[PET-OMat-S (machine-learned potential)] La-Zn-In compound LaZn₂In [Fm3̄m]: volume = 22.7 Å3/atom
[r²SCAN] YPdGeSi [Cmcm]: volume = 18.7 Å3/atom
[TM] Mo-Fe-Ir compound MoFeIr₂ [Pmmm] (remark: not the ground state): volume = 13.8 Å3/atom
[GGA-PBEsol] Pd-Cu compound Pd₃Cu₇ [C2/m], +1.2% [001] uniaxial strain: volume = 12.4 Å3/atom
[MEAM (force field)] Mn-Ni compound MnNi₂ [Cmcm] (remark: not the ground state): volume = 11.5 Å3/atom
[vdW-DF2] SrCrF6 [R-3m]: volume = 13.3 Å3/atom [observed: volume 12.52 Å³/atom (diffraction)]
[r²SCAN] Nb-Co-Ni-Ag compound NbCo₃NiAg [R3m], external pressure of 6 GPa: volume = 12.4 Å3/atom
[PET-OMat-S (machine-learned potential)] EuAg2Si2 [I4/mmm]: volume = 19.7 Å3/atom [observed: volume 19.48 Å³/atom (diffraction)]
[LAK] Mn-Al-Zn compound Mn₂AlZn [P4/mmm]: volume = 15.2 Å3/atom
[r2SCAN+SOC] NaUO4 [R-3m], +1.2% biaxial strain in the (0001) plane: volume = 13.4 Å3/atom [observed: unstrained NaUO4 (R-3m): volume 13.28 Å³/atom (diffraction)]
[HSE06+D3] C₂₀H₁₆Br₂ [P1̄]: volume = 10.7 Å3/atom [observed: volume 10.60 Å³/atom (133 K, diffraction)]
[HSE] BaCaTaNbO₆ [F4̄3m], +3% [001] uniaxial strain: volume = 13.4 Å3/atom
[rev-vdW-DF2] TiSn₂Pt₂Se₁₀ (titanium tin platinum selenide) [P3m1], +1.2% [11̄00] uniaxial strain: volume = 23.2 Å3/atom
[PET-OMAD-S (machine-learned potential)] Sn₄C₂TeSe [P6̄m2], external pressure of 9 GPa: volume = 18.1 Å3/atom
[HSE] BaSrLaTaO6 [Cm], +3% uniaxial strain along [001]: volume = 15.8 Å3/atom
[DFT-LDA] MgSn₂Se₂Te [Fmm2]: volume = 26.2 Å3/atom
[r2SCAN+D3(BJ)] SiAsH₆F [R3m]: volume = 14.7 Å3/atom
[PET-OMat-S (machine-learned potential)] Nb-W-Fe compound Nb₆WFe [Amm2]: volume = 17.1 Å3/atom
[r2SCANh] davemaoite (monocalcium silicate) [Pm3̄m], (001) in-plane biaxial strain of -2.25%: volume = 8.9 Å3/atom [observed: unstrained CaSiO3 (P-1): volume 13.36 Å³/atom (diffraction)]
[MACE-MPA-0 (machine-learned potential)] Nb-Al-Mo compound Nb₃Al₂Mo₃ [Immm]: volume = 16.5 Å3/atom
[MACE-MPA-0 (machine-learned potential)] Mn2FePb [P4/mmm] (remark: doubtful: it relaxed to a cell whose proportions differ from the given one's by over 8%): volume = 15.7 Å3/atom
[EAM (force field)] Ag-Cu compound Ag₃Cu₄ [I4/mmm], (001) in-plane biaxial strain of -3% (remark: doubtful: it relaxed to a cell whose proportions differ from the given one's by over 8%): volume = 13.9 Å3/atom
[r2SCAN+D3(BJ)] Sb₂STe₂ [Cm], external pressure of 6 GPa: volume = 25.7 Å3/atom
[WC] CdVF6 [Fm-3m], spins ferromagnetic: volume = 16.6 Å3/atom
[rVV10] xenon [P6₃/mmc], external pressure of 3 GPa: volume = 43.0 Å3/atom
[r²SCAN] ZrRuSi (zirconium ruthenium silicide) [Ima2]: volume = 15.8 Å3/atom [observed: ZrRuSi (P-62m): volume 15.78 Å³/atom (diffraction)]
[PET-OMat-S (machine-learned potential)] ScCrB₄ (scandium chromium boride) [Cmmm]: volume = 9.0 Å3/atom
[r²SCAN] AgSc₂CSn [P4/mmm]: volume = 18.1 Å3/atom
[r²SCAN] LaRuIrAsP [C222₁]: volume = 18.7 Å3/atom
[GFN1-xTB (tight binding)] InGa₄P₂As₃ [Imm2], (001) in-plane biaxial strain of -4.5%: volume = 22.5 Å3/atom
[SevenNet-0 (machine-learned potential)] RuAuF6 [P-31c]: volume = 14.8 Å3/atom
[MACE-MPA-0 (machine-learned potential)] Sc-Ag compound Sc₂Ag [I4/mmm]: volume = 22.3 Å3/atom